Calculations on nickel (Ni) with DFT (PBE) yield an electronic DOS in a window of about ±0.2 eV centered on the Fermi energy of 1.695 states/eV per atom, an average Fermi velocity of 2.758 10⁵ m/s, a spin polarization P close to the Fermi level of -79.49 %, an arithmetic mean of the Voigt and Reuss shear moduli of 93.82 GPa, a Young's modulus (Voigt–Reuss–Hill average) of 242.9 GPa and a C11 of 274.3 GPa. Experimentally, Ni (Fm-3m) has a shear modulus of 80 GPa, a Young's modulus of 200 GPa (fcc) and a C11 of 254 GPa (single crystal, mean of published measurements).
Calculations on iron(III) titanate (Fe₂TiO₅) [#63] with DFT (r2SCAN) yield a maximum site-projected spin moment of 4.110 Bohr magnetons.
With DFT (PBEsol), we obtain for GeSnV₂ [#156] an electronic DOS in a window of about ±0.2 eV centered on the Fermi energy of 1.145 states/eV per atom and an average Fermi velocity of 2.998 10⁵ m/s.
With DFT (PBEsol), we obtain for alpha-MoB2 [P6/mmm] (+1.5% shear strain between [0001] and [11-20]) a computed E_gap of 0.00 eV. Experiment gives unstrained MoB2 (hexagonal, P6/mmm) a band gap of 0 eV (metallic, no gap).
Calculations on B2 AlPd (+1% isotropic strain within the (110) plane) with DFT (PBE) yield a theoretical density of 7.526 g/cc, a mean distance to the closest neighbouring atom of 2.657 angstrom, a smallest first-neighbour distance of aluminum of 2.657 angstrom, a d_max from Al to its first coordination shell of 2.691 angstrom and an out-of-plane strain normal to (110) of -0.905 %. As measured, unstrained AlPd (cubic, Pm-3m) has a density of 7.812 g/cm³ (phase stable above 1128 K, X-ray).
Calculations on barium difluoride (BaF₂) [#189] with revPBE yield a computed minimum direct energy gap of 6.607 eV. As measured, BaF2 (fluorite, Fm-3m) has a smallest direct gap of 11.0 eV (single crystal, Γ15-Γ1 interband transition, above exciton peak, reflection spectra).
With DFT (PBE), we obtain for Tb₃FeB₇ (terbium iron boride) [#63] a V/N of 11.5 A^3/atom.
Calculations on antimony tritelluride (Sb₂Te₃) [#166] (+0.5% isotropic strain within the (0001) plane) with PET-MAD-S 1.6+D3(BJ) (machine-learned potential) yield a wavenumber of the lowest-lying optical phonon at the Brillouin zone centre (negative if imaginary) of 50.49 cm^-1.
Calculations on cubic perovskite CsF₃Hg [#221] (-1% isotropic strain within the (001) plane) with PET-MAD-S 1.6 (machine-learned potential) yield a strain energy Es of 1.145 meV per atom and a mean in-plane normal stress in the tension-positive convention of -0.990 GPa.
Calculations on Ni3In2Sb2 [Cm] (+3% biaxial strain in the (010) plane, other dimensions held) with DFT (r2SCAN) yield an electronic DOS in a window of about ±0.2 eV centered on the Fermi energy of 0.461 states/eV per atom.
Calculations on HgZnS₂ (mercury zinc sulfide) [#186] with DFT (PBEsol) yield a computed minimum direct energy gap of 0.366 eV.
With MACE-MPA-0 (machine-learned potential), we obtain for Li2TaNbO6 [R3] (-4.5% uniaxial strain along [11-20]) a V/N of 10.7 A^3/atom.
Calculations on VSn2Se6 [P-3m1] (+1.12% shear strain between [11-20] and [0001]) with PBE+D3(BJ) yield a mean distance to the closest neighbouring atom of 2.651 angstrom, a smallest first-neighbour distance of tin of 2.699 angstrom and a d_max from Sn to its first coordination shell of 2.707 angstrom.
Calculations on WC-type VN [P-6m2] with GFN1-xTB (tight binding) yield a V/N of 7.8 A^3/atom. In experiments on VN (Fm-3m), the volume is 8.79 Å³/atom (diffraction).
With DFT (PBEsol), we obtain for B2 MgSc (uniaxial strain ε = -0.8% along [110]) a V/N of 22.5 A^3/atom.
With MACE-MPA-0 (machine-learned potential), we obtain for Li₄MoO₄ (lithium molybdenum oxide) [#87] (remark: without LO-TO splitting) a top zone-centre optical mode of 588 cm^-1.